Computed values

Formula; Space group; Case; Theory; Result; lab value
In2AlP2Sb; I-4m2; -; PET-OMAD-S (machine-learned potential); "elastic constant C44 23.11 GPa; Poisson's ratio (Hill average) 0.340; Vickers hardness (empirical estimate) 3.294 GPa; longitudinal speed of sound in a polycrystal 4.395 km/s; transverse speed of sound in a polycrystal 2.166 km/s; elastic Debye temperature 243.8 K"; -
zinc-blende gallium monophosphide; F-43m; -; GGA-PBEsol; mean electron effective mass 0.30 electron masses; electron mass = 0.25 m_e (n-type, cyclotron mass, B along [100], pulsed-field cyclotron resonance)
rock-salt lead monoselenide; Fm-3m; -; LDA; "longitudinal speed of sound in a polycrystal 3.436 km/s; transverse speed of sound in a polycrystal 1.934 km/s; elastic Debye temperature 212.3 K"; longitudinal speed of sound = 3200 m/s (300 K, ultrasonic pulse-echo), transverse speed of sound = 1760 m/s (NaCl type), Debye temperature = 153 K (rock salt, ceramic, calorimetric, low-temperature heat capacity)
SrRh2P2; I4/mmm; -; GGA-PBEsol; "elastic constant C33 98.15 GPa; elastic constant C44 26.77 GPa; Poisson's ratio (Hill average) 0.303; longitudinal speed of sound in a polycrystal 4.820 km/s; transverse speed of sound in a polycrystal 2.562 km/s; elastic Debye temperature 326.2 K"; -
MoSi2-type OsAl2; -; +1% equibiaxial strain in (110); HSE06@PBE; calculated smallest direct gap 1.990 eV; -
perovskite KMgF3; Pm-3m; +2.4% biaxial strain in the (001) plane; r²SCAN+rVV10; calculated smallest direct gap 8.404 eV; -
ScGaN2; P3m1; -2% equibiaxial strain in (0001); GGA-PBEsol; "shear modulus (Hill average) 56.67 GPa; Young's modulus (Hill average) 153.3 GPa; elastic constant C11 277.9 GPa; elastic constant C12 132.2 GPa; elastic constant C13 124.9 GPa"; -
InBN2; P-4m2; -; LDA; "hole mass (harmonic mean over directions) 0.332 m_e; shear modulus (Hill average) 120.9 GPa; Young's modulus (Hill average) 309.3 GPa; elastic constant C11 422.1 GPa; elastic constant C12 78.00 GPa"; -
B2 LiMg; Pm-3m; -; LAK; formation energy -0.1 eV per atom; -
Ga2AlAs2Sb; I-4m2; -; GGA-PBEsol; formation energy -0.3 eV per atom; -
TaVWC2; R3m; constrained to the HfVWC2 lattice; r²SCAN; calculated band gap 0.0 eV; -
HfTiC2; P4/mmm; -; PET-OMat-S (machine-learned potential); bulk modulus 233 GPa; -